With PET-OMAD-S (machine-learned potential), we obtain for AgAl3 (P4/mmm) a stiffness matrix element C44 of 30.24 GPa, a Poisson's ratio (Hill) of 0.329, a longitudinal sound velocity v_l (polycrystalline) of 5.304 km/s, a v_t (polycrystal) of 2.678 km/s and a Debye temperature from elastic constants of 353.7 K.

Calculations on Ti2MoRu (#123) with PBEsol yield a room-temperature resistivity of 9.7 μΩ cm.

Calculations on ordered W0.5Mo0.5N (#187) with PBE yield an electronic DOS in a window of about ±0.2 eV centered on the Fermi energy of 0.544 states/eV per atom and a Fermi velocity averaged over the Fermi surface of 6.055 10⁵ m/s.

Experiment gives BeO (P63mc) at ambient pressure a Debye temperature of 1180 K (calorimetric). With PBEsol, we obtain for wurtzite beryllium monoxide (#186) (at p = 6 GPa) a Debye temperature from elastic constants of 1252 K.

With PBEsol, we obtain for RuIrGeSi (#99) a Debye temperature from elastic constants of 320.7 K.

Calculations on NiCuAl2 (P4/mmm) with PET-OMat-S (machine-learned potential) yield a stiffness matrix element C44 of 100.3 GPa, a Poisson's ratio (Hill) of 0.321, a longitudinal sound velocity v_l (polycrystalline) of 6.030 km/s, a v_t (polycrystal) of 3.098 km/s and a Debye temperature from elastic constants of 444.1 K.

With r2SCAN, we obtain for Ge2Si (#225) a formation enthalpy of 0.56 eV atom⁻¹.

With PBEsol, we obtain for Li3Ga2 (#166) (under +5.4% shear between [0001] and [11-20]) an electron-phonon mass enhancement parameter λ of 0.351 and an electron mean free path (EMFP) at room temperature of 13.09 nm.

Calculations on Ru2TiAl (#123) with PBEsol yield an electronic DOS in a window of about ±0.4 eV centered on the Fermi energy of 0.570 states/eV per atom and a mixing enthalpy with respect to Pm-3m RuAl and Pm-3m RuTi of -46.62 meV atom⁻¹.

With PBEsol, we obtain for Cu2InAlO4 (R-3m) a mean atomic volume of 11.8 A^3/atom.

With LDA, we obtain for TiMo3 (#65) an electronic DOS in a window of about ±0.2 eV centered on the Fermi energy of 0.881 states/eV per atom and a Fermi velocity averaged over the Fermi surface of 4.542 10⁵ m/s.

As measured, Au (Fm-3m) has a volume of 16.88 Å³/atom (293 K, diffraction). With EAM (force field), we obtain for fcc gold a mean atomic volume of 17.0 A^3/atom.

With WC, we obtain for NbC (P63/mmc) (on the lattice of NbN) an electronic DOS in a window of about ±0.2 eV centered on the Fermi energy of 0.529 states/eV per atom.

With PBE, we obtain for gamma-titanium monoaluminide (#123) a mean atomic volume of 16.2 A^3/atom.

Calculations on wurtzite BP (P63mc) (+2% biaxial strain in the (0001) plane, other dimensions held) with PBEsol yield a minimum optical phonon frequency ω_min at the Γ point (imaginary modes negative) of 208.1 cm^-1.

Calculations on zinc blende aluminum monophosphide ((001) in-plane biaxial strain of +2.4%) with r2SCAN yield a mean atomic volume of 21.0 A^3/atom.

Calculations on Ru3OsAl4 (Im-3m) with PBEsol yield a mean atomic volume of 13.3 A^3/atom.

In experiments on SrAg2Sn2 (I4/mmm), the volume is 25.58 Å³/atom (diffraction). Calculations on SrAg2Sn2 (I4/mmm) with PET-OMAD-S (machine-learned potential) yield a mean atomic volume of 24.8 A^3/atom.

Calculations on TiSiO4 (I-4m2) with PBEsol yield a calculated energy band gap of 2.13 eV.

Calculations on Pb2CdS2Se (#164) with PET-OMAD-S (machine-learned potential) yield a VRH shear modulus G of 22.87 GPa, a Hill-averaged Young's modulus of 60.79 GPa, a stiffness matrix element C11 of 82.98 GPa, a stiffness matrix element C12 of 45.97 GPa, a stiffness matrix element C13 of 47.29 GPa and a stiffness matrix element C33 of 87.03 GPa.

Calculations on Ga2Se3 (gallium sesquiselenide) (#12) with PBEsol yield an electronic DOS in a window of about ±0.2 eV centered on the Fermi energy of 0.090 states/eV per atom.

Measurements on KBr (Fm-3m) find a shear modulus of 7.2 GPa (rocksalt), a Young's modulus of 27 GPa, a C11 of 34.68 GPa (cubic, single crystal, 298 K), a C12 of 5.8 GPa (cubic, single crystal, 298 K) and a C44 of 5.07 GPa (cubic, single crystal, 298 K). Calculations on rock-salt KBr (Fm-3m) with PBEsol yield a VRH shear modulus G of 8.17 GPa, a Hill-averaged Young's modulus of 20.84 GPa, a stiffness matrix element C11 of 37.01 GPa, a stiffness matrix element C12 of 4.80 GPa, a stiffness matrix element C44 of 4.99 GPa and an ω_max(Γ) of the simulation cell of 122.7 cm^-1.

With WC, we obtain for NaNCO (#160) (+1.5% biaxial strain in (0001), no Poisson relaxation) a calculated minimum direct band gap of 4.686 eV.

Measurements on ScS (Fm-3m) at ambient pressure find a volume of 17.23 Å³/atom (diffraction). Calculations on rock salt scandium monosulphide (#225) (at p = 2 GPa) with LDA yield a mean atomic volume of 16.3 A^3/atom.